Computed values

Task: estimate the SevenNet-l3i5 (machine-learned potential) result for TaSiSe2 (P63/mmc) (remark: without LO-TO splitting).
Answer: highest-frequency Γ mode without LO–TO splitting 310 cm-1

Task: estimate the MACE-MPA-0 (machine-learned potential) result for NiY5Te4 (#87) (remark: without LO-TO splitting).
Answer: highest-frequency Γ mode without LO–TO splitting 183 cm-1

Task: estimate the HSE result for Sc2GeS4 (#12).
Answer: formation enthalpy -1.5 eV atom⁻¹

Task: estimate the GGA-PBEsol result for NiLuSi (#109) (at the lattice parameters of CeNiSi).
Answer: average nearest-neighbour interatomic distance 2.538 Å and average distance from the Lu site to its 12 nearest neighbors 3.036 Å

Q: What does HSE give for MnLa2CdO6 (#148)?
A: The cell volume per atom is 13 Å^3/atom.

Task: estimate the r²SCAN result for Ga3Pd4La2Si (#115).
Answer: bulk elastic modulus 112 GPa

Task: estimate the r²SCAN result for Cd2CoC10N4O8H14Cl4 (P-1) (remark: doubtful).
Answer: effective mass of electrons 5.27 mₑ

Task: estimate the GGA-PBEsol result for Ta3Ti3Si4 (#38).
Answer: D(E) averaged from about 0.2 eV below to about 0.2 eV above EF 0.344 states/eV per atom

Q: What does r²SCAN give for SnFeMg (#129) (udud magnetic order)?
A: The magnetic moment per atom is 0.0 Bohr magnetons per atom.

Task: estimate the r2SCAN+D3(BJ) result for TiTa2VS8 (P2/m).
Answer: magnetic moment per atom 0.2 Bohr magnetons per atom

Task: estimate the PET-OMat-S (machine-learned potential) result for FeYb2H6 (#225).
Answer: cell volume per atom 9 Å^3/atom

Task: estimate the r²SCAN result for Pt2Rh3Co3 (#25).
Answer: magnetic moment per atom 1.2 Bohr magnetons per atom

Task: estimate the HSE result for AgCuHgSnSe4 (Ama2) (remark: doubtful: it includes the strain energy of another functional's geometry).
Answer: energy relative to the ordered I-4 structure 61.41 meV per atom

Task: estimate the r²SCAN result for ordered Ba0.5Sr0.5Mg2.5Hg2.5 (#47) (at the lattice parameters of BaSrMg5Ag5).
Answer: calculated band gap 0.0 eV

Task: estimate the PBEsol+DMFT result for Pd12Mn3Mo (#123) (P = 6 GPa).
Answer: long-time d-shell moment in the paramagnet (maximum over sites) 4.082 Bohr magnetons and largest unscreened (instantaneous) d-shell local moment 4.164 Bohr magnetons

Q: What does SevenNet-l3i5 (machine-learned potential) give for A15 PtV3 (P = 1.5 GPa)?
A: The cell volume per atom is 14 Å^3/atom.
Measurements on PtV3 (Pm-3n) at ambient pressure find a volume of 13.89 Å³/atom (diffraction).

Task: estimate the PET-OMAD-S (machine-learned potential) result for silver gallium ditelluride (#46).
Answer: energy relative to the ordered P-4m2 structure 31.76 meV per atom

Task: estimate the r2SCAN+SOC result for MgMo5S8 (F-43m).
Answer: calculated smallest valence-to-conduction band gap at the same k-point 0.287 eV

Q: What does mBEEF give for CuPt (#221)?
A: The calculated band gap is 0.0 eV.

Task: estimate the SevenNet-l3i5 (machine-learned potential) result for LuSbO4 (#13).
Answer: formation enthalpy -2.4 eV atom⁻¹

Task: estimate the r²SCAN result for Cu2Pt2Co (#164).
Answer: magnetic moment per atom 0.5 Bohr magnetons per atom

Q: What does GGA-PBEsol give for Al3Ni4La2Si (#115) (at the lattice parameters of La2Pd4Al3Si) (remark: doubtful)?
A: The D(E) averaged from about 0.2 eV below to about 0.2 eV above EF is 0.769 states/eV per atom.

Q: What does GGA-PBEsol give for Ni6Ti4ScMg (#139) (uniaxial strain ε = -0.8% along [110])?
A: The cell volume per atom is 14 Å^3/atom.

Task: estimate the GGA-PBEsol result for tungsten silicide (#62) (ε_biax = +1.6% in the (001) plane, all other strains zero).
Answer: D(E) averaged from about 0.4 eV below to about 0.4 eV above EF 0.107 states/eV per atom, strain energy 10.79 meV per atom and mean in-plane stress σ∥ (positive = tensile) 7.414 GPa

Q: What does PET-MAD-S 1.6 (machine-learned potential) give for PbTl2Br4 (#12)?
A: The bulk elastic modulus is 12 GPa.

Task: estimate the PET-MAD-S 1.6 (machine-learned potential) result for KAsSeTe (#160).
Answer: GH 17.44 GPa, polycrystalline Young's modulus (Hill) 44.87 GPa, c11 60.61 GPa, c12 24.65 GPa, c13 21.66 GPa and c33 58.08 GPa

Task: estimate the GGA-PBEsol result for CuSr (#139).
Answer: D(E) averaged from about 0.2 eV below to about 0.2 eV above EF 0.450 states/eV per atom and energy relative to the P63/mmc phase 109.9 meV per atom

Q: What does HSE give for CuSc5Se6S2 (#160) (+1% isotropic strain within the (0001) plane)?
A: The out-of-plane strain normal to (0001) is -0.871 %.

Task: estimate the DFT-LDA result for Al2MoTi3 (#164) (uniaxial strain ε = -0.75% along [0001]) (remark: doubtful: the average over energy may be far from the value at the Fermi level itself, and can even change the other way).
Answer: D(E) averaged from about 0.2 eV below to about 0.2 eV above EF 0.478 states/eV per atom

Task: estimate the optB86b-vdW result for CrVP (#162).
Answer: D(E) averaged from about 0.4 eV below to about 0.4 eV above EF 0.587 states/eV per atom

Task: estimate the GGA-PBEsol result for ordered In0.875Al0.125N (#8) (P = 8 GPa) (remark: doubtful: the gap is so narrow that the bands may be inverted).
Answer: harmonic mean of the directional hole effective masses 0.126 mₑ

Q: What does GGA-PBEsol give for Hf4MgC2As (P-6m2) (-0.8% uniaxial strain along [0001])?
A: The cell volume per atom is 17 Å^3/atom.